First-principles data

crystal; space group; system; method; remark; result; expt.
TiMo; Cmmm; +1% uniaxial strain along [010]; PBE; -; average volume per atom 16 Å3/atom; -
rhombohedral AgCrSe2 (silver chromium selenide); R3m, rhombohedral; spins alternating (10-11) planes; LDA; -; highest spin magnetic moment among all atomic sites 2.949 Bohr magnetons; AgCrSe2 (R3m): ordered moment 2.7 μB (for Cr, neutron diffraction)
orthorhombic Ba3Ti2SnO9 (barium titanium tin oxide); Pmm2, orthorhombic; +0.8% uniaxial strain along [100]; PBE; -; "strain energy 0.498 meV atom⁻¹; uniaxial normal stress (compression negative) 1.562 GPa"; -
hexagonal InS (indium sulfide); P63/mmc, hexagonal; -; r2SCAN+D3(BJ); -; calculated smallest valence-to-conduction band gap at the same k-point 1.248 eV; InS (β, orthorhombic): smallest direct gap 2.58 eV
Pd3Cd3Sb2; Pm; -; PBEsol; -; average volume per atom 19 Å3/atom; -
trigonal W4S7Se; P3m1, trigonal; -1% uniaxial strain along [11-20]; r2SCAN; -; direction-averaged hole mass m_h (harmonic mean) 0.876 m_e; -
trigonal La3ScO6 (lanthanum scandium oxide); P3m1, trigonal; -; MACE-MPA-0 (machine-learned potential); -; frequency of the lowest Γ-point optical mode (negative values denote imaginary frequencies) -55.12 cm-1; -
cubic Tb3Al intermetallic; Pm-3m, cubic; -; PBE; -; average volume per atom 27 Å3/atom; -
orthorhombic K2Li2GeSe4; Fddd, orthorhombic; -; PBE; -; bulk elastic modulus 23 GPa; -
HfVS4 (hafnium vanadium sulfide); -; 2D form; PBE; -; "density of states within about 0.2 eV of the Fermi energy 0.675 states/eV per atom; highest spin magnetic moment among all atomic sites 0.000 Bohr magnetons; electron spin polarization in an energy window around E_F 85.29 %"; -
tetragonal ZrMoN2 (zirconium molybdenum nitride); P4/mmm, tetragonal; -; PET-OMAD-S (machine-learned potential); -; bulk elastic modulus 288 GPa; -
monoclinic GaInN2 (gallium indium nitride); C2/m, monoclinic; on the lattice of ScInN2; HSE06; -; calculated electronic band gap 1.1 eV; In0.5Ga0.5N (alloy, wurtzite, P63mc): band gap 1.75 eV (film, 295 K, optical absorption)
tetragonal Sr2ZrRuO6 (strontium zirconium ruthenium oxide); P4/mbm, tetragonal; -; LDA; -; average volume per atom 12 Å3/atom; -
tetragonal Ba2TiO4 (barium titanium oxide); I4/mmm, tetragonal; on the lattice of Sr2TiO4; PBEsol; without LO-TO splitting; top zone-centre optical mode 618 cm-1; -
trigonal AlB3N2P2; P3m1, trigonal; -; r2SCAN+D3(BJ); -; average volume per atom 11 Å3/atom; -
InAl5P2As4; Pmm2; -2.4% biaxial strain in the (010) plane; PET-OMat-S (machine-learned potential); -; average volume per atom 23 Å3/atom; -